Calculated properties

GGA-PBEsol gives an isolated sheet of rhombohedral molybdenum disulfide (3 ML) a calculated E$_{g}$^dir of 1.593 eV.
GGA-PBEsol gives wurtzite ZnS (P63mc) a lattice constant a of 3.781 Å and a lattice parameter c of 6.206 Å. As measured, ZnS (P63mc) has a = 3.823 Å (298 K, powder X-ray diffraction).
GGA-PBE gives Sn2GeSi5 (P1) an excess enthalpy over a mechanical mixture of Cm Sn$_{3}$Si$_{5}$ and Cm Ge$_{3}$Si$_{5}$ of 22.80 meV atom⁻¹.
PET-OMat-S (machine-learned potential) gives the neutral point defect Se$_{Te}$ in MoSeTe (P$\bar{6}$m2, No. 187) (24-atom supercell, referenced to the pure elements) (remark: doubtful: it includes the strain energy of another functional's geometry) an E$_{f}$ of -0.73 eV.
PET-OMat-S (machine-learned potential) gives the neutral point defect V$_{Al}$ in ordered Ga$_{0.5}$Al$_{0.5}$N (P3m1, No. 156) (36-atom supercell, referenced to the pure elements) an E$_{f}$ of 9.21 eV.
MACE-MPA-0 (machine-learned potential) predicts that oP10-iron tetraboride has a cell volume per atom of 7.0 Å^3/atom. When FeB4 (Pnnm) is measured, the volume is 7.28 Å³/atom (diffraction).
PBE+D3(BJ) predicts that a (11$\bar{2}$0) slab of CuPt-ordered In$_{0.5}$Ga$_{0.5}$Sb (6.8 Å thick film) has a VBM depth below vacuum of 4.63 eV.
GGA-PBEsol gives a (100) slab of CoCu (C2/m, No. 12) (16.2 Å thick film) a calculated electronic band gap of 0.00 eV.
GGA-PBEsol gives Ge substituting for B (site 3 of 5) in B5AlSb6 (P3m1) (1 in 20) a lattice constant a of 3.786 Å, a lattice parameter c of 19.12 Å, a mean distance between the dopant and its 4 nearest neighbours of 2.553 Å and a ΔV$_{atom}$/V$_{atom}$ of 2.157 %.
GGA-PBEsol predicts that NbW$_{3}$ (P4/mmm, No. 123) has a calculated density of 16.66 g/cm3, a mean NN distance of 2.753 Å, an average distance from Nb to its 8 nearest neighbors of 2.753 Å and an average distance from W to its 8 nearest neighbors of 2.753 Å.
GGA-PBEsol gives the neutral point defect Cu$_{i}$ in Ca$_{2}$Cl$_{3}$PSn (P4/mmm, No. 123) (28 atoms per supercell) a density of states within about 0.4 eV of the Fermi energy of 0.169 states/eV per atom.
SCAN gives AgAl$_{3}$ (Cmmm, No. 65) a density of states within about 0.4 eV of the Fermi energy of 0.345 states/eV per atom.
PET-OMAD-S (machine-learned potential) gives ordered Si$_{0.5}$Ge$_{0.5}$ (C2/c, No. 15) a formation enthalpy of 0.12 eV per atom.
DFT-LDA gives an isolated sheet of ordered Sb$_{2}$Se$_{1.5}$Te$_{1.5}$ (C2/m, No. 12) (1 layer thick) a VBM depth below vacuum of 5.07 eV.
GGA-PBE predicts that the neutral point defect Mo$_{Ti}$ in Mo$_{3}$N$_{4}$Ti (P6$_{3}$/mmc, No. 194) (32-atom supercell, referenced to the pure elements) has an E$_{f}$ of 2.24 eV.
GGA-PBEsol predicts that O$_{6}$PbSnTiZr (Pmm2, No. 25) has a formation enthalpy of -2.44 eV per atom.
revPBE gives a (11$\bar{2}$0) slab of BaBiCd$_{2}$Sb (P3m1, No. 156) (7.4 Å thick film) an EA of 2.87 eV.
HSE06@PBE gives ordered BaI$_{1.25}$Cl$_{0.75}$ (Pm, No. 6) a calculated electronic band gap of 4.42 eV.
GGA-PBEsol gives the point defect W$_{Ta}$ in ferroelectric lithium tantalate (1 out of 8) a lattice constant a of 5.148 Å, a lattice parameter c of 13.75 Å, a mean distance between the dopant and its 6 nearest neighbours of 1.947 Å and a ΔV$_{atom}$/V$_{atom}$ of -0.065 %.
GGA-PBE gives a (110) slab of CsCl-type CuY (7.4 Å thick film) a density of states within about 0.2 eV of the Fermi energy of 0.916 states/eV per atom.
GGA-PBE predicts that Nb$_{3}$Si$_{8}$W (Immm, No. 71) has a density of states within about 0.4 eV of the Fermi energy of 0.285 states/eV per atom.
RPBE predicts that a (101) film of PdZn (about 9 Å thick) has a density of states within about 0.2 eV of the Fermi energy of 0.327 states/eV per atom.
GGA-PBE gives the point defect O$_{N}$ in rock-salt hafnium nitride (1 out of 16) a lattice constant a of 4.552 Å, a mean distance between the dopant and its 6 nearest neighbours of 2.377 Å and a ΔV$_{atom}$/V$_{atom}$ of 0.284 %.
GGA-PBEsol gives a (100) slab of CoGeNiSi (P2$_{1}$, No. 4) (13.5 Å thick film) a work function of 4.67 eV.